Computed values

ordered Mg0.2Zn0.8Se0.8Te0.2 (Imm2)
functional: r²SCAN
a-axis length: 4.112 Å
cell length b: 4.113 Å
lattice constant c: 29.01 Å
mass per unit volume: 4.936 g cm⁻³
average nearest-neighbor distance: 2.496 Å
shortest center-to-vertex distance in the Zn coordination polyhedron: 2.471 Å

Pb2Zr3O8 (C2/m), ε_biax = +1.5% in the (010) plane
functional: HSE06
a-axis length: 12.79 Å
cell length b: 6.414 Å
lattice constant c: 5.626 Å
mass per unit volume: 6.259 g cm⁻³
average nearest-neighbor distance: 2.124 Å
shortest center-to-vertex distance in the O coordination polyhedron: 2.066 Å

LiCo2SbSe4 (I-42m)
functional: r²SCAN
a-axis length: 5.462 Å
lattice constant c: 11.92 Å
mass per unit volume: 5.253 g cm⁻³
average nearest-neighbor distance: 2.363 Å
shortest center-to-vertex distance in the Sb coordination polyhedron: 2.711 Å
maximum first-shell bond length around antimony: 2.711 Å

B4NP2As (P3m1), at 5 GPa
functional: r²SCAN
a-axis length: 3.084 Å
lattice constant c: 10.20 Å
mass per unit volume: 3.836 g cm⁻³
average nearest-neighbor distance: 1.822 Å
shortest center-to-vertex distance in the P coordination polyhedron: 1.900 Å
maximum first-shell bond length around phosphorus: 1.959 Å

Nb3B2 (P4/mbm), +2.4% biaxial strain in the (001) plane
functional: r²SCAN
a-axis length: 6.355 Å
lattice constant c: 3.250 Å
mass per unit volume: 7.600 g cm⁻³
average nearest-neighbor distance: 2.262 Å
shortest center-to-vertex distance in the Nb coordination polyhedron: 2.470 Å
maximum first-shell bond length around niobium: 2.846 Å
measured: unstrained Nb3B2 (P4/mbm): density 8 g/cm³ (X-ray); unstrained Nb3B2 (tetragonal, P4/mbm): a = 6.185, c = 3.28 Å

SiH2Br2 (C2/c)
functional: HSE06+D3
a-axis length: 13.55 Å
cell length b: 4.771 Å
lattice constant c: 16.42 Å
mass per unit volume: 2.534 g cm⁻³
average nearest-neighbor distance: 1.766 Å
β (conventional cell): 110.4 degrees

ordered Mg0.25Zn0.75Se (Cm), Cm-ordered, unlike-pair fraction 42%
functional: HSE06
a-axis length: 4.071 Å
cell length b: 7.061 Å
lattice constant c: 7.815 Å
mass per unit volume: 4.644 g cm⁻³
average nearest-neighbor distance: 2.480 Å

CrB-type NbB (Cmcm)
functional: r²SCAN
a-axis length: 3.296 Å
cell length b: 8.743 Å
lattice constant c: 3.166 Å
mass per unit volume: 7.549 g cm⁻³
average nearest-neighbor distance: 2.146 Å
shortest center-to-vertex distance in the B coordination polyhedron: 1.883 Å
measured: a = 3.298, b = 8.724, c = 3.166 Å (diffraction, on the paper's own axes), density 7.5 g/cm³

BaAgN (C2/c), -1.2% uniaxial strain along [010]
functional: r²SCAN
a-axis length: 15.35 Å
cell length b: 5.755 Å
lattice constant c: 9.545 Å
mass per unit volume: 6.324 g cm⁻³
average nearest-neighbor distance: 2.321 Å
shortest center-to-vertex distance in the Ba coordination polyhedron: 2.763 Å

ordered HgGeP0.5As1.5 (C2), ε_biax = +0.5% in the (001) plane
functional: r²SCAN
a-axis length: 8.415 Å
cell length b: 11.31 Å
lattice constant c: 8.344 Å
mass per unit volume: 6.708 g cm⁻³
average nearest-neighbor distance: 2.458 Å
shortest center-to-vertex distance in the As coordination polyhedron: 2.441 Å

V2Cr2Al5 (Immm)
functional: PBEsol
a-axis length: 3.694 Å
cell length b: 8.112 Å
lattice constant c: 8.275 Å
mass per unit volume: 4.564 g cm⁻³
average nearest-neighbor distance: 2.584 Å
shortest center-to-vertex distance in the V coordination polyhedron: 2.431 Å

Y2CBrCl (P1)
functional: HSE06+D3
a-axis length: 6.433 Å
cell length b: 6.434 Å
lattice constant c: 9.884 Å
mass per unit volume: 4.390 g cm⁻³
average nearest-neighbor distance: 2.634 Å

Mn6Bi2P (P-62m), spin-restricted
functional: PBEsol
a-axis length: 6.428 Å
lattice constant c: 3.565 Å
mass per unit volume: 10.13 g cm⁻³
average nearest-neighbor distance: 2.324 Å

Mg2Zn4Se4TeS (Cm)
functional: PBEsol
a-axis length: 7.064 Å
cell length b: 12.25 Å
lattice constant c: 7.061 Å
mass per unit volume: 4.534 g cm⁻³
average nearest-neighbor distance: 2.433 Å
β (conventional cell): 109.6 degrees

CSe2 (P42/mnm), at 3 GPa
functional: r2SCAN+D3(BJ)
remark: doubtful
a-axis length: 5.045 Å
lattice constant c: 5.654 Å
ΔV/V0: -22.60 %

platinous sulfide (PtS) (P42/m)
functional: HSE06
a-axis length: 6.426 Å
lattice constant c: 6.593 Å
mass per unit volume: 11.09 g cm⁻³
average nearest-neighbor distance: 2.317 Å
shortest center-to-vertex distance in the Pt coordination polyhedron: 2.306 Å
maximum first-shell bond length around platinum: 2.344 Å
measured: PtS (P42/mmc): density 10.04 g/cm³ (300 K)

BaFePtO6 (P-31c), spins ferromagnetic
functional: r²SCAN
a-axis length: 5.111 Å
lattice constant c: 11.44 Å
mass per unit volume: 6.217 g cm⁻³
average nearest-neighbor distance: 1.955 Å

ordered In0.375Ga0.625P0.75As0.25 (R3m)
functional: PBEsol
a-axis length: 3.996 Å
lattice constant c: 78.78 Å
mass per unit volume: 4.705 g cm⁻³
average nearest-neighbor distance: 2.425 Å

PdGaCl6 (P-1)
functional: r²SCAN
a-axis length: 5.961 Å
cell length b: 5.988 Å
lattice constant c: 6.417 Å
mass per unit volume: 3.747 g cm⁻³
average nearest-neighbor distance: 2.326 Å

InAl3As2Sb2 (P3m1)
functional: r²SCAN
a-axis length: 4.242 Å
lattice constant c: 14.07 Å
mass per unit volume: 4.462 g cm⁻³
average nearest-neighbor distance: 2.578 Å

YCo5 (P6/mmm), +0.5% uniaxial strain parallel to [11-20]
functional: PBEsol
a-axis length: 4.836 Å
lattice constant c: 3.892 Å
mass per unit volume: 8.052 g cm⁻³
average nearest-neighbor distance: 2.460 Å
shortest center-to-vertex distance in the Co coordination polyhedron: 2.390 Å
maximum first-shell bond length around cobalt: 2.431 Å
measured: unstrained YCo5 (P6/mmm): a = 4.94, c = 3.98 Å, density 7.6 g/cm³ (X-ray density)

Hf2CN4 (P-3m1)
functional: HSE06
a-axis length: 3.521 Å
lattice constant c: 8.023 Å
mass per unit volume: 8.194 g cm⁻³
average nearest-neighbor distance: 1.715 Å
shortest center-to-vertex distance in the Hf coordination polyhedron: 2.085 Å
maximum first-shell bond length around hafnium: 2.162 Å

RuAl3 (P63/mmc), ε_biax = +2% in the (11-20) plane
functional: r²SCAN
a-axis length: 4.256 Å
lattice constant c: 8.107 Å
mass per unit volume: 4.833 g cm⁻³
average nearest-neighbor distance: 2.549 Å
shortest center-to-vertex distance in the Ru coordination polyhedron: 2.430 Å
maximum first-shell bond length around ruthenium: 2.862 Å

WVS2Te2 (P-6m2), spin-polarized, FM
functional: rev-vdW-DF2
a-axis length: 3.345 Å
lattice constant c: 12.79 Å
mass per unit volume: 7.425 g cm⁻³
average nearest-neighbor distance: 2.562 Å

Ti2Ta2CoAl7 (Imm2), -1% biaxial strain in the (001) plane
functional: PBEsol
a-axis length: 3.867 Å
cell length b: 3.874 Å
lattice constant c: 23.93 Å
mass per unit volume: 6.536 g cm⁻³
average nearest-neighbor distance: 2.680 Å
shortest center-to-vertex distance in the Co coordination polyhedron: 2.578 Å

C18H16S2 (P21/c), at 4.5 GPa
functional: r2SCAN+D3(BJ)
a-axis length: 11.76 Å
cell length b: 7.203 Å
lattice constant c: 7.345 Å
mass per unit volume: 1.694 g cm⁻³
average nearest-neighbor distance: 1.186 Å
shortest center-to-vertex distance in the H coordination polyhedron: 1.075 Å

Cr4InTe8 (F-43m), parallel spin configuration
functional: PBEsol
a-axis length: 11.25 Å
mass per unit volume: 6.272 g cm⁻³
average nearest-neighbor distance: 2.695 Å

Ta3Sn (Pm-3n)
functional: r²SCAN
a-axis length: 5.299 Å
mass per unit volume: 14.77 g cm⁻³
average nearest-neighbor distance: 2.728 Å
shortest center-to-vertex distance in the Ta coordination polyhedron: 2.649 Å
maximum first-shell bond length around tantalum: 3.245 Å
measured: a = 5.277 Å (A15, low state of order)

Ba3Ta2CrO9 (P-3m1), -1% uniaxial strain along [0001]
functional: r²SCAN
a-axis length: 5.739 Å
lattice constant c: 6.951 Å
mass per unit volume: 8.122 g cm⁻³
average nearest-neighbor distance: 2.169 Å
shortest center-to-vertex distance in the Cr coordination polyhedron: 2.031 Å
maximum first-shell bond length around chromium: 2.031 Å

BiTaS4 (C2/m)
functional: r2SCAN+D3(BJ)
a-axis length: 13.11 Å
cell length b: 3.656 Å
lattice constant c: 6.712 Å
mass per unit volume: 6.115 g cm⁻³
average nearest-neighbor distance: 2.500 Å
β (conventional cell): 119.0 degrees

LaIrSi (P213)
functional: r²SCAN
a-axis length: 6.413 Å
mass per unit volume: 9.048 g cm⁻³
average nearest-neighbor distance: 2.602 Å
shortest center-to-vertex distance in the Ir coordination polyhedron: 2.337 Å
maximum first-shell bond length around iridium: 2.337 Å
measured: a = 6.377 Å (cubic LaIrSi type, X-ray powder diffraction)

AlB2-type TaB2 (P6/mmm), -1.5% uniaxial strain along [0001]
functional: r²SCAN
a-axis length: 3.107 Å
lattice constant c: 3.258 Å
mass per unit volume: 12.35 g cm⁻³
average nearest-neighbor distance: 2.004 Å
shortest center-to-vertex distance in the Ta coordination polyhedron: 2.423 Å
maximum first-shell bond length around tantalum: 2.423 Å
measured: unstrained TaB2 (AlB2 type, P6/mmm): a = 3.078, c = 3.265 Å; unstrained TaB2 (P6/mmm): density 12.6 g/cm³ (298 K)